Calculated properties

Compound, Symmetry, System, Functional, Remark, Result, measured
SnSi2O6, C2, +3% uniaxial strain along [100], PBEsol+D3, -, volume 13 Å³ per atom, -
ordered Mo0.75W0.25Si2, Immm, -, GGA-PBE, -, volume 14 Å³ per atom, -
Zn4S3Se, P3m1, -, r²SCAN, -, electron effective mass m* 0.18 m_e, -
In2P3Tl, P3m1, +3% [1-100] uniaxial strain, PBE+D3(BJ), -, theoretical band gap E_g 0.0 eV, -
ordered PtGe0.25Si0.75, Pm, "biaxial ε_∥ = +0.5%, (001) plane", PET-OMAD-S (machine-learned potential), -, volume 15 Å³ per atom, -
LiZnSb, P4/nmm, -, LDA, doubtful, density of states within about 0.2 eV of the Fermi energy 0.084 states/eV per atom, -
GaInS3, R3c, -, SevenNet-0 (machine-learned potential), without LO-TO splitting, highest optical phonon frequency at Γ 330 cm^-1, -
ordered Ga0.5Al0.5Sb, Cm, "biaxial ε_∥ = +2.4%, (001) plane", LDA, -, mean in-plane stress σ_∥ (positive = tensile) 2.230 GPa, -
O7PbSnV2, Ima2, -, PBE+U, -, largest single-site spin moment (m_max) 1.910 μ_B, -
CCo12Fe5Sm2, C2/m, -, GGA-PBE, -, a-axis length 9.531 Å; unit-cell parameter b 8.506 Å; unit cell dimension c 6.331 Å; β (conventional cell) 98.50 °, -
stannite-type copper manganese tin sulfide, -, "biaxial ε_∥ = +1.5%, (001) plane", GGA-PBEsol, -, total magnetic moment per atom 0.6 μB per atom, "unstrained Cu2MnSnS4 (I-42m): saturation moment per atom 0.5875 μB (in a saturating field, 1.4 K, vibrating-sample magnetometry)"
Hf2S6Zr, P-3m1, "biaxial ε_∥ = -2.25%, (0001) plane", PBE+D3(BJ), -, relative change in the (0001) interplanar spacing 0.789 %, -
K4P2Zn, R-3m, sheared by +4.5% between the [0001] and [1-100] axes, r²SCAN, -, mean nearest-neighbour distance 2.818 Å; shortest Zn–X distance (X in the first shell) 2.195 Å; maximum first-shell Zn–neighbour separation r_max 2.195 Å, -
MoS9W2, Cmmm, under 1.5 GPa, GGA-PBE, -, density of states within about 0.4 eV of the Fermi energy 0.628 states/eV per atom, -
TaSi3C4, Pm, -, GGA-PBEsol, -, formation energy from the elements 0.6 eV atom⁻¹, -
B3C3Ce, R3m, "biaxial ε_∥ = +1.5%, (0001) plane", GGA-PBEsol, -, a-axis length 6.114 Å; unit cell dimension c 6.188 Å; D_calc 5.187 g/cc; mean nearest-neighbour distance 1.674 Å; shortest B–X distance (X in the first shell) 1.525 Å; maximum first-shell B–neighbour separation r_max 1.597 Å, -